Calculated properties

compound, space group, method, remark, result, experiment
K2HgPdF6, No. 225, HSE, -, largest atom-resolved magnetic moment 1.42 μ_B; spontaneous magnetization 0.00 T; energy by which FM order is favored over the best competing order -29 meV per magnetic atom, -
EuZrSe3, Pnma, r²SCAN, the magnetic order is undecided, largest atom-resolved magnetic moment 6.81 μ_B; spontaneous magnetization 0.00 T; absolute DOS spin polarization at E_F 0.0 %; energy by which FM order is favored over the best competing order -1 meV per magnetic atom, -
Sc3CoC4, No. 71, r²SCAN, -, largest atom-resolved magnetic moment 0.57 μ_B; spontaneous magnetization 0.00 T; absolute DOS spin polarization at E_F 0.0 %; energy by which FM order is favored over the best competing order -6 meV per magnetic atom, -
Ba2NdFeO5, No. 46, r2SCAN+U, 4f moments left out, largest atom-resolved magnetic moment 3.67 μ_B; spontaneous magnetization 0.00 T; energy by which FM order is favored over the best competing order -7 meV per magnetic atom, -
Y2Mo2O7, I41/a, r2SCAN+U, -, largest atom-resolved magnetic moment 1.15 μ_B; spontaneous magnetization 0.34 T, -
Fe11Co3Ir2, No. 123, r²SCAN, -, largest atom-resolved magnetic moment 3.03 μ_B; spontaneous magnetization 2.30 T; absolute DOS spin polarization at E_F 31 %; energy by which FM order is favored over the best competing order 101 meV per magnetic atom, -
CsCuCl3, No. 14, r2SCAN+rVV10, -, largest atom-resolved magnetic moment 0.58 μ_B; spontaneous magnetization 0.00 T; energy by which FM order is favored over the best competing order -2 meV per magnetic atom, "CsCuCl3 (phase not stated): ordered moment 0.58 μB (for Cu, 4.2 K, neutron diffraction)"
PtF3, R-3, GGA-PBE, -, largest atom-resolved magnetic moment 0.94 μ_B; spontaneous magnetization 0.00 T; energy by which FM order is favored over the best competing order -8 meV per magnetic atom, "saturation moment per atom 0.2 μB (LiSbF6 type, 4.2 K, magnetization vs 1/H)"
CuCr2S4, No. 8, GGA-PBE, -, largest atom-resolved magnetic moment 2.65 μ_B; spontaneous magnetization 0.51 T; absolute DOS spin polarization at E_F 100 %; energy by which FM order is favored over the best competing order 31 meV per magnetic atom, CuCr2S4 (Fd-3m): net moment 0.714 μB/atom
YMn2Co2, No. 139, GGA-PBE, -, largest atom-resolved magnetic moment 2.69 μ_B; spontaneous magnetization 0.00 T; absolute DOS spin polarization at E_F 0.0 %; energy by which FM order is favored over the best competing order -124.3 meV per magnetic atom, -
Mn6Pt9Ga4, No. 115, r²SCAN, the magnetic order is undecided, largest atom-resolved magnetic moment 4.07 μ_B; spontaneous magnetization 0.00 T; absolute DOS spin polarization at E_F 0.0 %; energy by which FM order is favored over the best competing order -50 meV per magnetic atom, -
LiMnF3, R3c, r2SCAN+U, -, largest atom-resolved magnetic moment 4.23 μ_B; spontaneous magnetization 0.00 T; energy by which FM order is favored over the best competing order -14.8 meV per magnetic atom, -